Calculations on InGa2Al3N6 (P3m1) (-2.4% biaxial strain in the (10-10) plane, other dimensions held) with PBE0 yield a theoretical direct band gap of 3.292 eV.
Calculations on orthorhombic KScTi2O6 (Amm2) (at 10 GPa) with DFT (r2SCAN) yield a theoretical direct band gap of 3.367 eV.
Calculations on tetragonal sodium lanthanum titanate (I-42m) (-2.4% biaxial strain in the (001) plane) with PBEsol+U yield a theoretical direct band gap of 2.499 eV.
Calculations on anatase-type SnO2 (I41/amd) (-4.5% biaxial strain in the (100) plane) with DFT-PBE yield a theoretical direct band gap of 2.492 eV. Experiment gives SnO2 (P42/mnm) a band gap of 3.5 eV (n-type electrode).
With HSE06@PBE, we obtain for cubic In6PtGe2O9 (Fm-3m) (+1.5% biaxial strain in the (001) plane) a theoretical direct band gap of 2.222 eV.
With PBE0@PBE, we obtain for trigonal GeSi3O8 (P3) a theoretical direct band gap of 7.559 eV.
Calculations on trigonal K2As2SnS6 (P-3) (on the lattice of Tl2As2SnS6) with DFT-PBEsol yield a theoretical direct band gap of 1.602 eV.
Calculations on trigonal Ge5Si3 (P3m1) (at 2 GPa) with hybrid DFT (HSE06) yield a theoretical direct band gap of 1.009 eV.
Calculations on orthorhombic strontium hafnate (Amm2) with DFT-PBEsol yield a theoretical direct band gap of 3.996 eV. In experiments on SrHfO3 (Pnma), the band gap is 6.1 eV (film, spectroscopic ellipsometry).
With DFT-PBE, we obtain for YScGaN3 (P3m1) a theoretical direct band gap of 1.272 eV.
Calculations on vacancy-ordered double perovskite cesium hexachlorostannate (Fm-3m) with r²SCAN0 yield a theoretical direct band gap of 4.972 eV. Measurements on it find a band gap of 3.9 eV (vacancy-ordered double perovskite).
With DFT (r2SCAN), we obtain for rhombohedral Cd2SSe (R3m) a theoretical direct band gap of 0.999 eV.
Calculations on rhombohedral InGa4AlP6 (R3) (+2% biaxial strain in the (0001) plane, other dimensions held) with HSE06@PBE yield a theoretical direct band gap of 1.784 eV.
With HSE06@PBE, we obtain for a 2D sheet of Sn3Se4S2 (+2% uniaxial strain in its plane, at right angles to a shortest lattice vector, other dimensions held) a theoretical direct band gap of 1.926 eV.
With SCAN, we obtain for trigonal HfZrTiO6 (P3m1) a theoretical direct band gap of 2.360 eV.
Calculations on 4H-silicon carbide (P63mc) (at 4 GPa) with PBE0@PBE yield a theoretical direct band gap of 5.062 eV. In experiments on SiC (3C, F-43m) at ambient pressure, the smallest direct gap is 6.0 eV (298 K).
With DFT-PBEsol, we obtain for a 2D sheet of PbPSe3 a theoretical direct band gap of 1.740 eV.
With hybrid DFT (HSE06), we obtain for RbLiTa2O6 (R32) (on the lattice of KLiTa2O6) a theoretical direct band gap of 3.850 eV.
Calculations on rhombohedral In2TeSe (R3m) (at 8 GPa) with PBE0@PBE yield a theoretical direct band gap of 1.538 eV.
With LAK, we obtain for tetragonal HZO (P-4m2) a theoretical direct band gap of 5.027 eV.
With AM05, we obtain for TaSbO5 (Pm) (+2.4% uniaxial strain along [010]) a theoretical direct band gap of 1.274 eV.
Calculations on tetragonal LaBiAl2O6 (I-42m) with HSE06@PBE yield a theoretical direct band gap of 4.075 eV.
Calculations on trigonal SnSSe (P-3m1) with WC yield a theoretical direct band gap of 1.050 eV.
Calculations on diaspore (HAlO2) with HSE06@PBE yield a theoretical direct band gap of 7.876 eV.